Cu₂SiSe₃ in P2₁/c by HSE06 -> calculated smallest direct gap 2.105 eV
Ti4SnS10 in C2/m, +3.6% biaxial strain in the (001) plane by rev-vdW-DF2 -> calculated smallest direct gap 0.285 eV
CBr₄ in C2/c by HSE06+D3 -> calculated smallest direct gap 4.436 eV
Hf₂SnGeO₈ in Cmmm by GW (G0W0 from r2SCAN) -> calculated smallest direct gap 4.019 eV
AuC6F5 in Cmcm by LC-ωPBE -> calculated smallest direct gap 8.543 eV, median energy of the optical transitions 13.83 eV
SnGe₃Se₂Te₂ in R3m, uniaxially strained by -0.75% along [1-100] by LDA -> calculated smallest direct gap 0.514 eV
AuSbO₂ in R-3m, -1% isotropic strain within the (0001) plane by SCAN (remark: doubtful: the gap is so narrow that the bands may be crossed or inverted) -> calculated smallest direct gap 1.778 eV
Ga₂TeSe in P6₃mc, +1.6% isotropic strain within the (0001) plane by GW (G0W0 from PBEsol) -> calculated smallest direct gap 0.550 eV; vs observed: GaTe0.5Se0.5 (alloy, monoclinic, C2/m): band gap = 1.8 eV (nanostructure, photoluminescence)
Bi₂Si₂O₇ in C2/m, +1% (001) biaxial strain, out-of-plane dimension fixed by evGW0@r2SCAN -> calculated smallest direct gap 4.006 eV
InScAl2N4 in P3m1 by HSE03 -> calculated smallest direct gap 2.469 eV
HfGeN₂O in Cc by GW (G0W0 from r2SCAN) -> calculated smallest direct gap 4.911 eV
TiSnPtTe₆ in Cm by r²SCAN (remark: doubtful: the gap is so narrow that the bands may be crossed or inverted) -> calculated smallest direct gap 0.338 eV